Compound & Symmetry & Case & measured & Theory & Remark & Result \\
\hline
orthorhombic ThRu & Cmcm, orthorhombic & - & - & Ziman's formula (on r²SCAN's electron-phonon coupling, with PBEsol's spin-orbit correction) & - & r2SCAN phonon-limited temperature coefficient of resistivity α at 300 K with any correction for spin-orbit coupling 0.345 % per K \\
YVO4 & I41/amd & - & highest zone-centre phonon = 891.1 cm⁻¹ (Raman) & r²SCAN & without LO-TO splitting & maximum zone-center phonon frequency (no LO-TO splitting) 914 cm⁻¹ \\
rhombohedral Ti$_{5}$Al$_{2}$CN$_{2}$ & R-3m, rhombohedral & - & - & r²SCAN & - & B$_{0}$ 170 GPa \\
Nb$_{2}$BS MAX phase & - & (0001) surface plane & - & r²SCAN & - & vacuum work function 5.10 eV \\
Ga2GeSe & I-42d & - & - & r²SCANh & without LO-TO splitting & maximum zone-center phonon frequency (no LO-TO splitting) 301 cm⁻¹ \\
monoclinic Hf$_{5}$O$_{2}$N$_{5}$ & C2/m, monoclinic & - & - & phonons alone in r²SCAN, at 300 K & - & r2SCAN electron mean free path at 300 K 8.0 nm \\
orthorhombic Ni$_{3}$(PO$_{4}$)$_{2}$ & Cmce, orthorhombic & - & - & r²SCAN+U & - & shear elastic modulus 88 GPa; Young's modulus of elasticity 225 GPa \\
rhombohedral Ge$_{3}$Te$_{4}$ & R-3m, rhombohedral & (01-15) surface plane & - & r²SCAN+rVV10 & - & specific surface energy 0.36 J/m^2 \\
trigonal SrBPO$_{5}$ & P3$_{1}$21, trigonal & - & - & r²SCAN & - & B$_{0}$ 98 GPa \\
orthorhombic BaAl$_{2}$Se$_{4}$ & Cccm, orthorhombic & - & - & HSE & - & theoretical minimum vertical gap between the valence and conduction bands 4.13 eV \\
monoclinic Ge(OH)Cl & C2/m, monoclinic & - & - & r²SCAN+rVV10 & - & formation energy from the elements -1.03 eV per atom \\
monoclinic P$_{2}$Te$_{3}$ & P2$_{1}$/c, monoclinic & - & - & HSE06+D3 & - & magnetic moment 0.00 Bohr magnetons per atom \\